With r2SCAN, we obtain for zinc-blende GaP in F-43m an average volume per atom of 20.6 Å³ per atom. Experiment gives it a volume of 20.24 Å³/atom (diffraction).

With PBE, we obtain for In3AlAs4 in Cm (+2% uniaxial strain along [100]) an average volume per atom of 28.1 Å³ per atom.

Calculations on Ag2 In1 O4 Sc1 in P-3m1 with PBEsol yield an average volume per atom of 14.0 Å³ per atom.

Calculations on Co1 Rh1 in R-3m with CHGNet 0.3.0 (machine-learned potential) yield an average volume per atom of 12.7 Å³ per atom.

With r2SCAN, we obtain for Ga5 In3 N8 in P3m1 an average volume per atom of 12.9 Å³ per atom.

With vdW-DF-cx, we obtain for diamond (carbon) (biaxially strained by +1.2% in the (001) plane) an average volume per atom of 5.8 Å³ per atom. Experimentally, unstrained C (Fd-3m) has a volume of 5.67 Å³/atom (323 K, diffraction).

Calculations on S4 Ti1 Zr1 in P-3m1 (biaxially strained by +2.4% in the (0001) plane) with CHGNet 0.3.0+D3(BJ) (machine-learned potential) yield an average volume per atom of 21.0 Å³ per atom.

Calculations on BaReO3 in P63mc (+2% biaxial strain in the (0001) plane) with PET-OMAD-S (machine-learned potential) yield an average volume per atom of 15.6 Å³ per atom.